First-principles data

Within PBE, tetragonal Zn5Se4Te in I-4m2 is found to have a mean atomic volume of 24.7 A^3/atom. Within PBEsol, rhombohedral CdZn2In2O6 in R3m (-0.8% (11-20) biaxial strain) is found to have a mean atomic volume of 13.4 A^3/atom. cubic K2SiF6 in Fm-3m was studied in B3LYP, where its computed VBM–CBM gap equals 9.57 eV. Experimentally, it has an optical gap of 9.6 eV (powder, 7.3 K, exciton peak in synchrotron VUV luminescence excitation spectrum). cubic aluminum phosphide (-0.8% (001) biaxial strain) was studied in PBEsol+D3(BJ), where its mean atomic volume equals 19.8 A^3/atom. V2Co3Cu3 in C2/m (-1.5% uniaxial strain along [001]) was studied in PBEsol, where its unit cell dimension a equals 8.041 Å, its unit-cell parameter b equals 3.471 Å, its c equals 7.028 Å, its density equals 8.872 g/cm³, its mean nearest-neighbor separation equals 2.422 Å and its shortest bond length from Co to its first coordination sphere equals 2.391 Å. Within HSE06@PBE, a 2D slab of Hf3S5Te (biaxially strained in plane by +6%) is found to have a computed minimum direct energy gap of 2.657 eV. Within SevenNet-l3i5 (machine-learned potential), rhombohedral In3AlO6 in R3 (-0.8% (0001) biaxial strain) is found to have a mean atomic volume of 11.9 A^3/atom. Within PBEsol, tetragonal MnCoNi6 in P4/mmm is found to have a compression modulus of 214 GPa. Within MACE-MPA-0 (machine-learned potential), cubic cesium tin bromide is found to have a longitudinal acoustic velocity (polycrystalline average) of 2.794 km s⁻¹, an isotropic aggregate VS of 1.526 km s⁻¹ and an elastic-constant Debye temperature TD of 147.3 K. Within PET-OMat-S (machine-learned potential), matlockite-type CaFCl is found to have a lowest zone-centre optic mode frequency (negative when imaginary) of 123.6 cm^-1. Ge2N2O in Cmc21 was studied in PBE+D3(BJ), where its formation energy from the elements equals -0.48 eV per atom. Within rev-vdW-DF2, GeF2 in P42/mnm is found to have a formation energy from the elements of -2.04 eV per atom. Experimentally, GeF2 (P212121) has a formation enthalpy of -157.3 kcal/mol (single crystal, 298 K, fluorine bomb calorimetry). Within PBEsol, MoSSe in P63mc is found to have a computed minimum direct energy gap of 1.595 eV. Within PBE, YAgOS in I-4m2 (at 4 GPa) (remark: doubtful: the gap is so narrow that the bands may be crossed or inverted) is found to have a computed minimum direct energy gap of 1.253 eV. Within r2SCAN, hexagonal MoPt in P-6m2 is found to have a near-Fermi-level density of states (DOS, window half-width ≈ 0.2 eV) of 0.712 states/eV per atom and a Fermi velocity averaged over the Fermi surface of 5.979 10⁵ m/s. A 2D slab of molybdenum(VI) oxide was studied in PBE0@PBE, where its computed VBM–CBM gap equals 3.92 eV. Within PET-OMat-S (machine-learned potential), monoclinic MnFeGe2 in P2_1 is found to have a mean atomic volume of 13.2 A^3/atom. Within PBE, orthorhombic Co3NiSi8 in Pmmm (remark: doubtful: it includes the strain energy of another functional's geometry) is found to have a formation energy from the elements of -0.46 eV per atom. GdZnPb in P63/mmc was studied in PBEsol, where its maximum local spin moment equals 6.972 μB. monoclinic ZnCd2WN4 in Pc (-1.5% (001) biaxial strain) was studied in r2SCAN, where its computed minimum direct energy gap equals 2.084 eV. Within EAM (force field), orthorhombic TiW6 in Fmmm (+1.2% (001) biaxial strain) is found to have a strain-induced change in total energy of 7.089 meV atom⁻¹ and an average in-plane normal stress (+ tensile, − compressive) of 5.740 GPa. monoclinic PdNi3SiGe3 in Pm (+2.25% shear, axes [001] and [010]) was studied in PBEsol, where its mean nearest-neighbor separation equals 2.342 Å, its shortest bond length from Pd to its first coordination sphere equals 2.420 Å and its maximum first-shell Pd–neighbour separation r_max equals 2.888 Å. Within optB88-vdW, rhombohedral Zn2SnGeO6 in R3 (+2% equibiaxial strain in (0001), other strain components zero) is found to have a computed minimum direct energy gap of 1.498 eV. Within r2SCAN, Sr2RuSnO6 in Fm-3m is found to have a near-Fermi-level density of states (DOS, window half-width ≈ 0.2 eV) of 0.427 states/eV per atom, a spin polarization around the Fermi energy of -99.11 % and a maximum local spin moment of 1.421 μB.